Simulation summary

Calculations on Cd2ZnSe3 (space group P3m1) with Stillinger-Weber (force field) (remark: without LO-TO splitting) yield a highest phonon wavenumber at q = 0 (without LO–TO splitting) of 313 1/cm. With r²SCAN, we obtain for NiZrF6 (space group Fm-3m) (-1.5% biaxial strain in the (001) plane) (remark: without LO-TO splitting) a highest phonon wavenumber at q = 0 (without LO–TO splitting) of 699 1/cm. Calculations on rhombohedral F$_{6}$NiPt (space group R-3) (+1.5% biaxial strain in the (10-10) plane, other dimensions held) with r²SCAN yield a frequency of the lowest Γ-point optical mode (negative values denote imaginary frequencies) of 144.1 1/cm. With r²SCAN, we obtain for tetragonal AgSn$_{3}$Sr (space group I4mm) a formation enthalpy of -0.3 eV/atom. Calculations on tetragonal Bi$_{2}$CdPb (space group I-42d) with PET-OMAD-S (machine-learned potential) yield a shear modulus (VRH average) of 8.36 GPa, an E$_{VRH}$ of 23.19 GPa, a stiffness matrix element C11 of 39.13 GPa, a stiffness matrix element C12 of 30.93 GPa, a stiffness matrix element C13 of 31.45 GPa and a stiffness matrix element C33 of 42.74 GPa. With MACE-MPA-0 (machine-learned potential), we obtain for Rh4Ni2AlIn5 (space group I4/mmm) (on the lattice of Co4Ni2AlIn5) a frequency of the lowest Γ-point optical mode (negative values denote imaginary frequencies) of 86.63 1/cm. With r²SCAN+SOC, we obtain for tetragonal CSi$_{5}$Y$_{8}$ (space group I-4) (+2.4% biaxial strain in the (001) plane) a cell volume per atom of 24 A^3/atom. With r²SCAN+rVV10, we obtain for monoclinic nickel phosphorus triselenide (space group C2/m) (+2.4% biaxial strain in the (001) plane) (remark: not the ground state) a unit cell dimension a of 6.290 angstrom, a b-axis length of 10.89 angstrom, a c of 6.857 angstrom, a calculated density of 4.845 g/cc, a mean nearest-neighbour (NN) spacing of 2.289 angstrom and a d$_{min}$(Se–first shell) of 2.225 angstrom. Measurements on NiPSe3 (C2/m) find a = 6.13, b = 10.617, c = 6.868 Å (295 K, powder X-ray diffraction, on the paper's own axes). With PET-MAD-S 1.6 (machine-learned potential), we obtain for hexagonal BiFTe (space group P6$_{3}$mc) (+2% biaxial strain in the (0001) plane, other dimensions held) (remark: without LO-TO splitting) a highest phonon wavenumber at q = 0 (without LO–TO splitting) of 203 1/cm. Calculations on trigonal Ca$_{3}$Se$_{2}$Te (space group P-3m1) with PET-OMat-S+D3(BJ) (machine-learned potential) (remark: without LO-TO splitting) yield a highest phonon wavenumber at q = 0 (without LO–TO splitting) of 253 1/cm. With vdW-DF2, we obtain for rhombohedral BaI$_{6}$RbSrTl (space group R3) a cell volume per atom of 54 A^3/atom. With optPBE-vdW, we obtain for cubic Cu$_{4}$MgTi (space group F-43m) a bulk modulus of 112 GPa.